Formula, Symmetry, Case, Method, Remark, Result, lab value
CdHg2STe2, Cmc21, "(010) surface, 7.7 Å thick film", HSE06, -, γ_surf 0.16 J m⁻², -
strontium scandium copper telluride (SrScCuTe3), Cmcm, -, r²SCAN, -, volume per atom 28.1 Å³/atom, -
hafnium nickel phosphide (Hf2NiP), P21/m, "(010) surface, 7.1 Å thick film", LDA, doubtful: it includes the strain energy of another functional's geometry, γ_surf 2.69 J m⁻², -
V-Cr-Ni compound V5Cr4Ni, P4/mmm, "(110) surface, 4.1 Å thick film", HSE06, -, electron work function 4.64 eV, -
MoRuCoSi3, R3m, "W substituting for Mo (4-fold site), 1 in 6", mBEEF, doubtful: it includes the strain energy of another functional's geometry, substitution energy E_sub 0.33 eV, -
Ti-Mo compound Ti5Mo3, P4/mmm, "(110) surface, 4.5 Å thick film", GGA-PBEsol, -, γ_surf 2.23 J m⁻², -
strontium lead hafnium oxide (SrPbHf2O6), Amm2, "tin-for-lead substitution, sublattice concentration 1/4", Hartree-Fock, -, calculated largest E_g near the Fermi energy 10.73 eV; calculated gap between the highest occupied and lowest unoccupied levels 10.73 eV, -
Ta3Se12I, P4/mnc, -, r²SCAN, -, bulk modulus B_0 19 GPa, -
W-Rh-Sn compound WRh6Sn, P4/mmm, "neutral tungsten vacancy, 32-atom host supercell", r²SCAN, -, average outward displacement of the defect's nearest neighbors 0.011 Å; largest atomic shift in the host crystal 0.040 Å, -
barium lanthanum ruthenium oxide (BaLa2RuO6), R-3, "lutetium-for-lanthanum substitution, sublattice concentration 1/8", GGA-PBEsol, -, M_tot per cell 8 Bohr magnetons; maximum local spin moment 1.230 Bohr magnetons, -
Y-Au-Ga compound YAu2Ga2, I4/mmm, "(100) surface, 6.0 Å thick film", GGA-PBEsol, -, γ_surf 1.27 J m⁻², -
La-Cu-Al compound La3Cu4Al4, I-42m, "silver-for-copper substitution, sublattice concentration 1/12", SOGGA, doubtful: it includes the strain energy of another functional's geometry, substitution energy E_sub -0.01 eV, -
PtTe2 (platinum ditelluride), P63mc, "two-dimensional crystal, 3 ML", r2SCAN+rVV10, doubtful, electron work function 4.42 eV, "PtTe2 (1T, P-3m1): work function 4.65 eV (single crystal, (001) face, ultraviolet photoelectron spectroscopy)"
V-Cr-Ru-Ga compound VCrRuGa, F-43m, "(110) surface, 6.3 Å thick film", r²SCAN, doubtful: it includes the strain energy of another functional's geometry, γ_surf 2.12 J m⁻², -
lithium barium aluminum fluoride (LiBaAlF6), P312, -, GGA-PBEsol, -, calculated min. direct gap 7.224 eV, -
scandium nickel gallium silicide (Sc3NiGa3Si2), P31m, "neutral gallium-on-silicon antisite, 27-atom host supercell", r²SCAN, -, average outward displacement of the defect's nearest neighbors 0.010 Å; largest atomic shift in the host crystal 0.017 Å, -
rubidium rhodium fluoride (Rb2RhF6), P-3m1, "(11-20) surface, 11.8 Å thick film", WC, -, calculated energy gap 0.00 eV, -
Ge3Si2C, P3m1, "(11-20) surface, 3.7 Å thick film", r²SCAN, -, ionization potential 4.91 eV, -
Ag-Cu-Al compound AgCu2Al, Pmmn, "(100) surface, 8.6 Å thick film", r2SCAN+rVV10, -, γ_surf 1.53 J m⁻², -
La-Pt-Au compound La8PtAu2, C2/m, "(110) surface, 5.0 Å thick film", HSE12s, doubtful: it includes the strain energy of another functional's geometry, γ_surf 0.68 J m⁻², -
TiRhCoZn, F-43m, "(110) surface, 6.2 Å film", r²SCAN, -, γ_surf 2.31 J m⁻², -
Co-Zn compound Co3Zn, R-3m, "(10-10) surface, 5.8 Å thick film", HSEsol, -, electron work function 4.27 eV, -
CoS2O6F2 (cobalt(II) fluorosulfate), P-3, "two-dimensional crystal, 2 ML", HISS, -, conduction-band effective mass 5.56 mₑ, -
Li2ZrO3 (lithium metazirconate), Cmmm, "(010) surface, 19.0 Å thick film", LDA, -, calculated energy gap 3.53 eV, "bulk Li2ZrO3 (C2/c): smallest direct gap 5.5 eV (powder, UV-vis diffuse reflectance)"
lanthanum iron cobalt boride (LaFeCoB2), I-4m2, "neutral lanthanum vacancy, 25-atom host supercell", vdW-DF3-opt2, -, average DOS within approximately ±0.4 eV of the Fermi level 0.646 states/eV per atom, -
tungsten titanium oxide (WTiO4), I-4m2, -, TM, doubtful: a reported test of magnetic order or of stability may not show what is said of it, average DOS within approximately ±0.4 eV of the Fermi level 0.305 states/eV per atom, -
zirconium ruthenium silicide (Zr2Ru12Si7), P-6, "neutral ruthenium vacancy (5-fold site), 42-atom host supercell, chemical potentials taken from the elemental phases", r²SCAN, -, formation energy 1.73 eV, -
V2W5, C2/m, "(001) surface, 6.9 Å film", r2SCAN+SOC, doubtful: it includes the strain energy of another functional's geometry, γ_surf 4.03 J m⁻², -
Fe-Co-Ni compound FeCo3Ni3, P63/m, "neutral iron-on-nickel antisite, 28-atom host supercell, chemical potentials taken from the elemental phases", MACE-MPA-0 (machine-learned potential), -, formation energy 0.24 eV, -
Zr-Nb-Mn compound ZrNb4Mn5, P4/mmm, "(101) surface, 11.9 Å thick film", GGA-PBEsol, -, average nearest-neighbor distance 2.570 Å; slab thickness between the outermost nuclei 11.63 Å; smallest interatomic separation 2.376 Å, -
V-Ir-Ga compound VIrGa, -, "slab model of the (10-10) surface, film thickness ~12 Å, plane indexed on the ordered lattice, Si replacing the outermost Ga atoms", GGA-PBEsol, -, average DOS within approximately ±0.2 eV of the Fermi level 0.756 states/eV per atom; spin polarization near the Fermi level 6.59 %; maximum local spin moment 1.435 Bohr magnetons, -
vanadium tin oxide (V2SnO6), P-31m, "neutral vanadium vacancy, 27-atom host supercell", AM05, -, average DOS within approximately ±0.4 eV of the Fermi level 0.360 states/eV per atom; M_tot per cell 0.006 Bohr magnetons; maximum local spin moment 0.002 Bohr magnetons, -